Simulation summary

GGA-PBEsol run on ordered Si0.5Ge0.5 in Imm2, orthorhombic finished: average volume per atom = 21.4 Å3/atom
MACE-MPA-0 (machine-learned potential) run on elemental silicon in P4_32_12, tetragonal finished: average volume per atom = 18.0 Å3/atom [expt.: Si (Fd-3m): volume = 20.02 Å³/atom (298 K, diffraction)]
r²SCAN run on Zr2CN in P4/mmm, tetragonal finished: average volume per atom = 12.6 Å3/atom
SevenNet-l3i5 (machine-learned potential) run on Ti3Co2Si3 in Cmcm finished: average volume per atom = 13.6 Å3/atom